DFT results

Crystal & Space group & System & Method & Remark & Result & experiment \\
\hline
TiCo4Ge3 & I4/mmm & +2.4% biaxial strain in the (001) plane & GGA-PBEsol & - & DOS within ~0.2 eV of EF 0.858 states/eV per atom; spin polarisation near the Fermi level -41.08 %; largest local spin magnetic moment μ_spin 0.683 μ_B; energy relative to the unstrained structure 9.414 meV atom⁻¹; direction-averaged in-plane stress σip (positive for tension) 5.490 GPa & - \\
HfAlGa2 & P4/mmm & - & DFT-LDA & - & DOS within ~0.2 eV of EF 0.424 states/eV per atom; avg. Fermi velocity vF 7.735 10⁵ m/s & - \\
orthorhombic AgCNS & - & - & HSE06 hybrid DFT & - & volume 21.7 A^3/atom & volume 20.16 Å³/atom (diffraction) \\
Cu2Sb-type MnAlGe & P4/nmm & -2.25% biaxial strain in the (001) plane & SevenNet-l3i5 (machine-learned potential) & - & volume 14.5 A^3/atom & unstrained MnAlGe (P4/nmm): volume 15.15 Å³/atom (diffraction) \\
Sr4Li3AgTe4F4 & I-42m & - & HSE06 hybrid DFT & - & calculated electronic band gap 3.32 eV & - \\
K2HgSnSe4 & I-42m & - & HSE06 hybrid DFT & - & calculated electronic band gap 2.45 eV & K2HgSnSe4 (tetragonal): band gap 2.01 eV \\
Ba3HfMn2O9 & P3m1 & - & GGA-PBEsol & - & volume 12.3 A^3/atom & - \\
BiAs3Se6 & P21/m & +0.75% biaxial strain in the (001) plane & PET-MAD-S 1.6 (machine-learned potential) & - & volume 27.5 A^3/atom & - \\
WMoO4 & Amm2 & - & r2SCAN meta-GGA & doubtful & electron effective mass 0.63 m₀ & - \\
Sc4IrCu2Zn & R-3m & - & HSE06 hybrid DFT & - & DOS within ~0.2 eV of EF 0.537 states/eV per atom & - \\
UPdIn & P-62m & - & BEEF-vdW & - & DOS within ~0.2 eV of EF 1.678 states/eV per atom; spin polarisation near the Fermi level 62.47 %; largest local spin magnetic moment μ_spin 2.391 μ_B & ordered moment 1.5 μB (ZrNiAl type, single crystal, for U, square-up +-++- structure below 8.5 K, neutron diffraction) \\
Ti6Ga2C & I4/mmm & on the lattice of V6Ga2C & GGA-PBEsol & - & nearest-neighbor distance averaged over all atoms 2.132 angstrom; average distance from the Ti site to its first coordination shell 1.983 angstrom & - \\
Cs2CdClI3 & Immm & - & rSCAN & - & calculated electronic band gap 2.33 eV & - \\
C2N2O6S2 & C2/c & - & r²SCAN+D3(BJ)-ATM & - & formation energy from the elements -0.67 eV per atom & - \\
2H-WSe2 & P63/mmc & +2.25% shear strain between [1-100] and [11-20] & DD-RSH-CAM & - & energy at which optical absorption first reaches 10 per micrometre 2.110 eV; spectral reflectance at 589 nm 38.67 %; refractive index n (λ = 589 nm) 4.237; k (589 nm) 0.457; refractive index n (λ = 193 nm) 2.289; k (193 nm) 2.717 & unstrained WSe2 (P63/mmc): refractive index 4.5 \\
ZnSb2SeSCl2 & Cm & - & GGA-PBEsol & - & k (193 nm) 1.714 & - \\
Mn4AuC2As & P-6m2 & - & r2SCAN meta-GGA & - & compression modulus 139 GPa & - \\
Pd6CuAuIn2 & P-1 & +1.6% biaxial strain in the (001) plane, other dimensions held & r2SCAN meta-GGA & - & DOS within ~0.4 eV of EF 0.392 states/eV per atom; energy relative to the unstrained structure 8.651 meV atom⁻¹; direction-averaged in-plane stress σip (positive for tension) 5.207 GPa & - \\
FeS6F2 & P-1 & spins alternating (010) planes & HSE06 hybrid DFT & - & calculated electronic band gap 2.59 eV & - \\
SrMoSe3 & Pm-3m & - & HSE06 hybrid DFT & without LO-TO splitting & highest Γ-point phonon frequency 226 1/cm & - \\
Ca2Ir3As4 & P4mm & -0.75% uniaxial strain along [001] & MS2 & doubtful & DOS within ~0.2 eV of EF 0.384 states/eV per atom & - \\
ordered GeSSe0.5Te0.5 & Cm & on the lattice of Sn2S2SeTe & DFT-LDA & - & DOS within ~0.2 eV of EF 0.194 states/eV per atom & - \\
Na6CdSn2 & C2/m & - & AM05 & - & DOS within ~0.2 eV of EF 0.151 states/eV per atom & - \\
Rh2CoRuAl4 & R-3m & - & HSE06 hybrid DFT & - & volume 12.6 A^3/atom & - \\